First-principles data

1. β-Sn (space group I41/amd), +0.8% biaxial strain in the (001) plane: PBE calculated E_g 0.00 eV [measured: unstrained Sn (I41/amd): band gap = 0 eV (a metal, no gap)]
2. palladium, under biaxial strain of +2.25% in the (001) plane: PBEsol electron-phonon resistivity at 300 K 8.5 μΩ cm [measured: unstrained Pd (fcc, Fm-3m): resistivity = 10.8 μΩ cm (273 K)]
3. MgCdSe2 (space group P3m1), on the lattice of MgZnSe2: HSE06 calculated direct band gap 2.737 eV
4. rutile ZnF2 (space group P42/mnm), +3% biaxial strain in the (001) plane: HSE06@PBE calculated direct band gap 6.162 eV [measured: unstrained ZnF2 (P42/mnm): band gap = 7.0 eV]
5. zinc-blende aluminum phosphide (space group F-43m), (001) plane strained biaxially by +2%, remaining dimensions unchanged: PBEsol calculated direct band gap 2.743 eV [measured: unstrained AlP (F-43m): smallest direct gap = 3.62 eV]
6. TiTaNbAl₅ intermetallic (space group P4/mmm): rSCAN electronic density of states near the Fermi level (within about 0.2 eV) 0.309 states/eV per atom
7. gallium antimonide, under biaxial strain of +1% in the (110) plane: PBEsol mass per unit volume 5.495 g cm⁻³, mean nearest-neighbour distance 2.653 Å, minimum distance from Ga to its nearest neighbors 2.653 Å, largest Ga–ligand distance in the first coordination shell 2.664 Å, perpendicular strain ε_⊥ along the (110) normal -0.575 % [measured: unstrained GaSb (cubic, F-43m): density = 5.61 g/cm³]
8. hexagonal osmium diboride: PET-OMAD-S (machine-learned potential) second-order elastic constant C44 195.3 GPa, Hill-averaged Poisson ratio 0.264, aggregate compressional wave velocity V_P 6.368 km/s, transverse sound velocity v_t of the polycrystalline aggregate 3.607 km/s, Debye temperature derived from elastic moduli 575.4 K [measured: OsB2 (orthorhombic, Pmmn): Debye temperature = 550 K (ceramic, calorimetric, heat capacity)]
9. zinc-blende GaAs (space group F-43m), at 6 GPa: RPBE conduction-band effective mass 0.06 mₑ [measured: GaAs (zincblende, F-43m) at ambient pressure: electron mass = 0.068 m_e (300 K)]
10. diniobium carbide (space group P-3m1): PBEsol bulk modulus 234 GPa
11. niobium tantalum carbide (NbTaC₂) (space group R-3m): PBEsol mass per unit volume 11.25 g cm⁻³, mean nearest-neighbour distance 2.219 Å, lattice parameter a 3.143 Å, cell length c 15.41 Å, mean bond length between the Nb site and its 6 nearest neighbours 2.232 Å
12. calcium cadmium phosphide (CaCd₂P₂) (space group P-3m1): PBEsol mass per unit volume 5.003 g cm⁻³, mean nearest-neighbour distance 2.672 Å, lattice parameter a 4.252 Å, cell length c 6.928 Å, mean bond length between the P site and its 7 nearest neighbours 2.778 Å [measured: density = 4.87 g/cm³ (CaAl2Si2 type, X-ray density, X-ray diffraction), a = 4.277, c = 7.031 Å (CaAl2Si2 type, X-ray diffraction)]
13. nickel monoaluminide (space group P-6m2), cell parameters taken from TiAl: PBEsol directionally averaged resistivity–mean free path product 11.42 10⁻¹⁶ Ω m², ρ_0λ within the basal plane 13.95 10⁻¹⁶ Ω m², out-of-plane (c-axis) ρλ product 8.373 10⁻¹⁶ Ω m²
14. D022 vanadium trialuminide: PBEsol ΔE_f -0.29 eV per atom [measured: formation enthalpy = -111 kJ/mol (at 298 K, by calorimetry)]
15. NaTiSe2 (space group R-3m): AM05 electronic density of states near the Fermi level (within about 0.2 eV) 0.610 states/eV per atom, ⟨v_F⟩ 2.877 10⁵ m/s, spin polarization around the Fermi energy 18.02 %, maximum local spin moment 0.323 Bohr magnetons
16. titanium cadmium carbide (Ti₃CdC) (space group Pm-3m): r2SCAN ΔE_f -0.55 eV per atom
17. InAl₂BN₄ (space group P-42m), ε = +2% along [001], all other strain components zero: PBEsol orientationally averaged effective hole mass (harmonic average) 0.524 mₑ, E(ε) − E(0) 3.642 meV per atom, uniaxial stress σ (positive in tension) 6.059 GPa
18. hafnium ruthenium palladium silicide (HfRuPdSi₂) (space group I-4m2): PBEsol mass per unit volume 9.724 g cm⁻³, mean nearest-neighbour distance 2.454 Å, lattice parameter a 3.901 Å, cell length c 9.925 Å, mean bond length between the Pd site and its 4 nearest neighbours 2.368 Å
19. SiGe (space group P-6m2), -2.4% biaxial strain in the (10-10) plane: GFN1-xTB (tight binding) E(ε) − E(0) 12.69 meV per atom, avg. in-plane stress (+ = tension) -3.694 GPa
20. hexagonal Na3P (space group P63/mmc), -1% biaxial strain in the (0001) plane: PBEsol (remark: without LO-TO splitting) ω_max(Γ) 247 cm^-1
21. TiTaRuAl (space group P4mm): PBE mean atomic volume 16.2 Å³/atom
22. Cs2NaInF6 (space group Fm-3m): PBEsol (remark: without LO-TO splitting) ω_max(Γ) 472 cm^-1
23. AuAg intermetallic (space group P4/mmm): PET-OMAD-S (machine-learned potential) Hill-averaged shear modulus G_H 38.14 GPa, Young's modulus (Voigt–Reuss–Hill average) 104.5 GPa, Hill-averaged Poisson ratio 0.371, aggregate compressional wave velocity V_P 3.505 km/s, transverse sound velocity v_t of the polycrystalline aggregate 1.589 km/s, Debye temperature derived from elastic moduli 208.4 K
24. AgCd (space group Pm-3m): MACE-MPA-0 (machine-learned potential) second-order elastic constant C11 63.72 GPa, second-order elastic constant C12 67.85 GPa, second-order elastic constant C44 39.02 GPa
25. B1 lead selenide, ε_[001] = +1.5%, uniaxial: PET-OMat-S (machine-learned potential) mean atomic volume 30.4 Å³/atom [measured: unstrained PbSe (Fm-3m): volume = 28.67 Å³/atom (298 K, diffraction)]
26. L12 Ag₃Au (space group Pm-3m): PET-OMAD-S (machine-learned potential) ΔE_f -0.04 eV per atom
27. rock-salt NaF (space group Fm-3m), -1% uniaxial strain along [110]: r2SCAN+D4 calculated E_g 7.45 eV [measured: unstrained NaF (Fm-3m): band gap = 11.0 eV]
28. Zn₂SeTe (space group P-4m2), ε_[001] = +3%, uniaxial: PBEsol (remark: without LO-TO splitting) ω_max(Γ) 195 cm^-1
29. niobium molybdenum germanide (NbMoGe₄) (space group P4/mmm): PET-OMat-S (machine-learned potential) bulk modulus 139 GPa
30. CoRuAl₂ intermetallic (space group P4/mmm), superlattice, 1/1 stacking: r2SCAN Hill-averaged shear modulus G_H 126.6 GPa, Young's modulus (Voigt–Reuss–Hill average) 315.1 GPa, direction-averaged Drude plasma frequency 5.459 eV, bare in-plane plasma frequency ω_p,ab 5.682 eV, Drude plasma energy ħω_p along the c axis 4.985 eV, directionally averaged resistivity–mean free path product 10.46 10⁻¹⁶ Ω m²
31. TiNb₂Ru₃ intermetallic (space group P4/mmm): PET-OMAD-S (machine-learned potential) Hill-averaged shear modulus G_H 67.62 GPa, Young's modulus (Voigt–Reuss–Hill average) 184.8 GPa, second-order elastic constant C11 329.2 GPa, second-order elastic constant C12 152.1 GPa, second-order elastic constant C13 201.7 GPa, second-order elastic constant C33 305.7 GPa
32. sodium telluride (space group Fm-3m), ε = +1.6% along [110], all other strain components zero: PET-OMat-S (machine-learned potential) E(ε) − E(0) 0.853 meV per atom, uniaxial stress σ (positive in tension) 0.498 GPa